- Ga2Sb2S3Te3 [Cm, #8]: PET-OMat-S+D3(BJ) (machine-learned potential) (remark: without LO-TO splitting) highest Γ-point phonon frequency 324 cm-1
- LaAl3C3 [P63/mmc]: GGA-PBEsol unit cell dimension a 3.473 Å, unit-cell parameter c 17.83 Å, density 4.563 g/cm^3, average distance from each atom to its closest neighbor 2.132 Å, shortest C nearest-neighbour distance 2.001 Å, longest C–neighbour distance in the first coordination sphere 2.115 Å
- TiSi2O6 [C2], +1% biaxial strain in the (100) plane: GGA-PBEsol (remark: doubtful) electron effective mass m* 5.03 m0
- MnNiF4 [Cmmm], -0.8% uniaxial strain along [100]: GGA-PBEsol net magnetic moment μ 0.50 μB per atom
- SnGeTe4 [Cmmm]: GGA-PBE E_form 0.17 eV atom⁻¹
- C (carbon) [Fmmm, #69], [100] axis strained by +2%, remaining dimensions unchanged: GFN1-xTB (tight binding) lowest optical-branch frequency at the BZ center (negative for an imaginary mode) 774.2 cm-1
- FeRhAl2 [Fm-3m]: PET-OMat-S (machine-learned potential) G_VRH 102.8 GPa, Young's modulus (Voigt–Reuss–Hill average) 260.9 GPa, c11 314.1 GPa, c12 124.8 GPa, c44 108.7 GPa, isotropic Poisson ratio (VRH) 0.269
- ReW [Cmmm, #65], +1% isotropic strain within the (100) plane: EAM (force field) (remark: without LO-TO splitting) highest Γ-point phonon frequency 200 cm-1
- Ni8Ge3Si [Pmm2, #25], -0.75% [010] uniaxial strain: GGA-PBEsol DOS within ~0.4 eV of E_F 0.549 states/eV per atom, energy relative to the unstrained structure 0.571 meV/atom, longitudinal stress in uniaxial tension (+) or compression (−) -2.196 GPa
- GaAlBi2 [P-4m2], +2% uniaxial strain along [001]: GGA-PBE mean transverse normal strain -0.659 %
- HfTiVN3 [P3m1]: PET-OMat-S (machine-learned potential) bulk modulus B_0 238 GPa
- GaAs (gallium arsenide) [P63/mmc, #194]: DFT-LDA bulk modulus B_0 84 GPa [expt.: GaAs (cubic, F-43m): bulk modulus 75 GPa]
- BaSrTi2O6 (BST50) [P4/mmm, #123], -0.75% isotropic strain within the (001) plane: DFT-LDA ε_⊥ (normal to the (001) plane) 0.490 %
- GeSi2O6 [C2, #5], +1% [001] uniaxial strain: GGA-PBE atomic volume 13.7 A^3/atom
- Na4SnO4 (sodium orthostannate) [P-1, #2]: GGA-PBE electron effective mass m* 0.38 m0
- VTaN2 [P3m1, #156]: PET-OMat-S (machine-learned potential) G_VRH 34.34 GPa, Young's modulus (Voigt–Reuss–Hill average) 97.96 GPa, c11 258.7 GPa, c12 192.3 GPa, c13 196.9 GPa, c33 322.2 GPa
- Li4AsH [I41/a, #88], -0.75% [001] uniaxial strain: r²SCAN+D3(BJ)-ATM atomic volume 14.7 A^3/atom
- cooperite (platinum(II) sulfide), +3% isotropic strain within the (100) plane: MACE-MPA-0 (machine-learned potential) energy relative to the unstrained structure 24.14 meV/atom, average in-plane stress (σ_xx + σ_yy)/2 (tensile > 0) 6.529 GPa
- Hf2WSiO8 [P2, #3]: MS2 atomic volume 10.6 A^3/atom
- L10 FeNi [P4/mmm], -1% uniaxial strain along [110]: GGA-PBEsol lowest optical-branch frequency at the BZ center (negative for an imaginary mode) 210.3 cm-1
- TiZrSe4 [P2/m, #10], +0.75% isotropic strain within the (100) plane: r²SCAN+D3(BJ) longest Ti–neighbour distance in the first coordination sphere 2.582 Å, ε_⊥ (normal to the (100) plane) -0.403 %
- NaLuS2 (sodium lutetium sulfide) [R-3m, #166], +1.5% [1-100] uniaxial strain: PET-MAD-S 1.6+D3(BJ) (machine-learned potential) atomic volume 21.2 A^3/atom [expt.: unstrained NaLuS2 (R-3m): volume 21.49 Å³/atom (293 K, diffraction)]
- GaIn2PAs2 [Cm, #8]: GGA-PBEsol G_VRH 33.02 GPa, Young's modulus (Voigt–Reuss–Hill average) 84.39 GPa
- Zn3MgO4 [P3m1, #156], -1% [0001] uniaxial strain: GGA-PBE atomic volume 12.3 A^3/atom